First-principles data

* ZnTe (P6$_3$mc), at 4 GPa: CHGNet 0.3.0+D3(BJ) (machine-learned potential) V/N 26 Å³/atom [measured: ZnTe (F-43m) at ambient pressure: volume = 28.22 Å³/atom (diffraction)]
* MoBaPO6 (No. 149): rMS-RPBEl (remark: not the ground state) V/N 14 Å³/atom
* Cd$_2$BeS$_3$ (P3m1): r2SCAN V/N 22 Å³/atom
* Al$_4$Cu$_4$Mo$_3$V (I4mm): HSE06 V/N 14 Å³/atom
* Ga$_2$MgSiN$_4$ (I$\bar{4}$2m): PET-OMAD-S (machine-learned potential) V/N 11 Å³/atom
* Ag$_2$MgGeS$_4$ (P$\bar{4}$2m): PBEsol V/N 22 Å³/atom
* GaSb$_3$Se$_4$Te$_2$ (R3m), (0001)-plane biaxial strain: +0.8%: optB88-vdW V/N 29 Å³/atom
* W$_4$Ta (R$\bar{3}$m): PBEsol V/N 16 Å³/atom
* ordered Sr$_{0.5}$Ca$_{0.5}$S$_3$ (P$\bar{4}$): optB88-vdW V/N 21 Å³/atom
* Ac4N2TeSeI2 (Cm): PET-MAD-S 1.6 (machine-learned potential) V/N 33 Å³/atom
* SnMg$_3$O (Pm$\bar{3}$m): LAK V/N 17 Å³/atom
* Ag$_3$Si (C2/m): HSE06 V/N 17 Å³/atom
* BiLiF$_4$ (I4$_1$/amd): HSE12s V/N 13 Å³/atom [measured: BiLiF4 (I41/a): volume = 13.25 Å³/atom (diffraction)]
* PbLiSb (F$\bar{4}$3m): PET-MAD-S 1.6 (machine-learned potential) V/N 32 Å³/atom
* zincblende Si$_{0.5}$Ge$_{0.5}$, uniaxial [110] strain of +0.75%: MS2 V/N 21 Å³/atom
* AlPO4 (P21), +2.4% biaxial strain in the (001) plane: HSE06 V/N 17 Å³/atom [measured: unstrained AlPO4 (P3121): volume = 12.89 Å³/atom (diffraction)]
* ScLuNa$_2$SeS$_3$ (Pm): MACE-MPA-0 (machine-learned potential) V/N 22 Å³/atom
* Al$_3$RuCo$_2$ (P4/mmm): PBEsol V/N 12 Å³/atom
* AuCs$_2$Br (R3m): WC V/N 46 Å³/atom
* ZrS$_2$ (Cmc2$_1$): SevenNet-0+D3(BJ) (machine-learned potential) V/N 22 Å³/atom
* ZrCa$_6$Se$_8$ (Fm$\bar{3}$m): r2SCAN V/N 27 Å³/atom
* Zn$_3$S$_2$Te (I$\bar{4}$m2), uniaxial [001] strain of -1.5%: LDA V/N 22 Å³/atom
* Hf$_2$SnSiO$_8$ (Immm): r²SCAN+rVV10 V/N 11 Å³/atom
* rhombohedral TiBaO$_3$ (R3m), (0001)-plane biaxial strain: +0.8%: r²SCAN+rVV10 V/N 13 Å³/atom [measured: unstrained TiBaO3 (R3m): volume = 12.83 Å³/atom (diffraction)]